{"formula": "HfSnS2Se2", "sg": "P3m1, no. 156", "case": "-1.2% biaxial strain in the (0001) plane", "xc": "PBE+D3(BJ)", "lattice constant a [Å]": 3.659, "lattice constant c [Å]": 11.95, "density [g/cm³]": 6.221, "mean distance to the nearest neighbour [Å]": 2.598, "shortest distance from S to its first shell of neighbours [Å]": 2.538, "longest distance from S to its first shell of neighbours [Å]": 2.583}
{"formula": "3R-copper indium oxide", "case": "-2% biaxial strain in the (0001) plane", "xc": "PBE", "lattice constant a [Å]": 3.281, "lattice constant c [Å]": 17.69, "density [g/cm³]": 6.355, "mean distance to the nearest neighbour [Å]": 1.937, "shortest distance from In to its first shell of neighbours [Å]": 2.188, "longest distance from In to its first shell of neighbours [Å]": 2.188, "expt.": "unstrained CuInO2 (3-layer polytype, R-3m): a = 3.29, c = 17.39 Å (powder)"}
{"formula": "Nb5V2C3N4", "sg": "Imm2", "xc": "PBEsol", "lattice constant a [Å]": 3.070, "lattice constant b [Å]": 4.328, "lattice constant c [Å]": 21.46, "density [g/cm³]": 7.671, "mean distance to the nearest neighbour [Å]": 2.124, "shortest distance from C to its first shell of neighbours [Å]": 2.113}
{"formula": "MgCoSn4", "sg": "I4/mcm, no. 140", "xc": "PBE", "lattice constant a [Å]": 6.712, "lattice constant c [Å]": 11.80}
{"formula": "Li2AgCl3", "sg": "Immm, no. 71", "case": "+0.8% biaxial strain in the (100) plane", "xc": "PBEsol", "lattice constant a [Å]": 3.643, "lattice constant b [Å]": 5.279, "lattice constant c [Å]": 11.28, "density [g/cm³]": 3.493, "mean distance to the nearest neighbour [Å]": 2.547, "shortest distance from Li to its first shell of neighbours [Å]": 2.506}
{"formula": "MgTiGeO5", "sg": "Amm2, no. 38", "xc": "PBEsol", "lattice constant a [Å]": 9.882, "lattice constant b [Å]": 3.678, "lattice constant c [Å]": 9.731, "density [g/cm³]": 4.222, "mean distance to the nearest neighbour [Å]": 1.882, "shortest distance from Mg to its first shell of neighbours [Å]": 1.956}
{"formula": "BaSrBi", "sg": "I4/mmm, no. 139", "case": "+1% biaxial strain in the (001) plane", "xc": "PBEsol", "lattice constant a [Å]": 5.116, "lattice constant c [Å]": 18.45, "density [g/cm³]": 5.967, "mean distance to the nearest neighbour [Å]": 3.430, "shortest distance from Bi to its first shell of neighbours [Å]": 3.336, "longest distance from Bi to its first shell of neighbours [Å]": 3.700}
{"formula": "C14 TaMn2", "case": "+0.8% biaxial strain in the (0001) plane", "xc": "PBEsol", "lattice constant a [Å]": 4.785, "lattice constant c [Å]": 7.735, "density [g/cm³]": 12.59, "mean distance to the nearest neighbour [Å]": 2.479, "shortest distance from Mn to its first shell of neighbours [Å]": 2.316, "longest distance from Mn to its first shell of neighbours [Å]": 2.469, "expt.": "unstrained TaMn2 (MgZn2 type (C14), P63/mmc): a = 4.86, c = 7.94 Å"}
{"formula": "InSbSeTe2", "sg": "R3m, no. 160", "xc": "PBE+D3(BJ)", "lattice constant a [Å]": 4.186, "lattice constant c [Å]": 28.75, "density [g/cm³]": 6.517, "mean distance to the nearest neighbour [Å]": 2.930, "shortest distance from In to its first shell of neighbours [Å]": 2.880, "longest distance from In to its first shell of neighbours [Å]": 2.946}
{"formula": "Sb2Se2Te", "sg": "R3m, no. 160", "case": "+1% biaxial strain in the (0001) plane", "xc": "PBE+D3(BJ)", "lattice constant a [Å]": 4.148, "lattice constant c [Å]": 28.29, "density [g/cm³]": 6.252, "mean distance to the nearest neighbour [Å]": 2.918, "shortest distance from Te to its first shell of neighbours [Å]": 2.974, "longest distance from Te to its first shell of neighbours [Å]": 2.974, "expt.": "unstrained Sb2Se2Te (R3m): a = 4.112, c = 29.495 Å (diffraction)"}
{"formula": "TaMoS4", "case": "sheet, +0.5% uniaxial strain in its plane, at right angles to a shortest lattice vector", "xc": "PBEsol", "lattice constant a [Å]": 3.228, "lattice constant b [Å]": 5.635, "mean distance to the nearest neighbour [Å]": 2.415, "height between the outermost atoms [Å]": 3.110, "shortest distance from S to its first shell of neighbours [Å]": 2.409, "longest distance from S to its first shell of neighbours [Å]": 2.454}
{"formula": "Mg2Cd2Zn3O7", "sg": "R3m", "xc": "PBE", "lattice constant a [Å]": 3.348, "lattice constant c [Å]": 58.68, "density [g/cm³]": 5.085, "mean distance to the nearest neighbour [Å]": 2.017, "shortest distance from Zn to its first shell of neighbours [Å]": 1.969, "longest distance from Zn to its first shell of neighbours [Å]": 2.042}
{"formula": "VReS2Te2", "sg": "P-6m2", "case": "+1.5% biaxial strain in the (0001) plane", "xc": "PBE+D3(BJ)", "lattice constant a [Å]": 3.306, "lattice constant c [Å]": 12.14, "density [g/cm³]": 8.043, "mean distance to the nearest neighbour [Å]": 2.542, "shortest distance from Te to its first shell of neighbours [Å]": 2.705, "longest distance from Te to its first shell of neighbours [Å]": 2.705}
{"formula": "calcium ferrite", "sg": "Pnma, no. 62", "xc": "PBE+U", "lattice constant a [Å]": 9.303, "lattice constant b [Å]": 3.047, "lattice constant c [Å]": 10.81, "expt.": "a = 9.23, b = 3.017, c = 10.689 Å (orthorhombic CaFe2O4 type, Pnma setting, diffraction, on the paper's own axes)"}
{"formula": "CdZnBr4", "case": "atomically thin sheet", "xc": "PBEsol", "lattice constant a [Å]": 3.828, "lattice constant b [Å]": 6.686, "mean distance to the nearest neighbour [Å]": 2.640, "height between the outermost atoms [Å]": 3.071}
{"formula": "YInAlN3", "sg": "I4mm, no. 107", "xc": "PBEsol", "lattice constant a [Å]": 3.297, "lattice constant c [Å]": 13.30, "density [g/cm³]": 6.266, "mean distance to the nearest neighbour [Å]": 2.090, "shortest distance from In to its first shell of neighbours [Å]": 2.124, "longest distance from In to its first shell of neighbours [Å]": 2.459}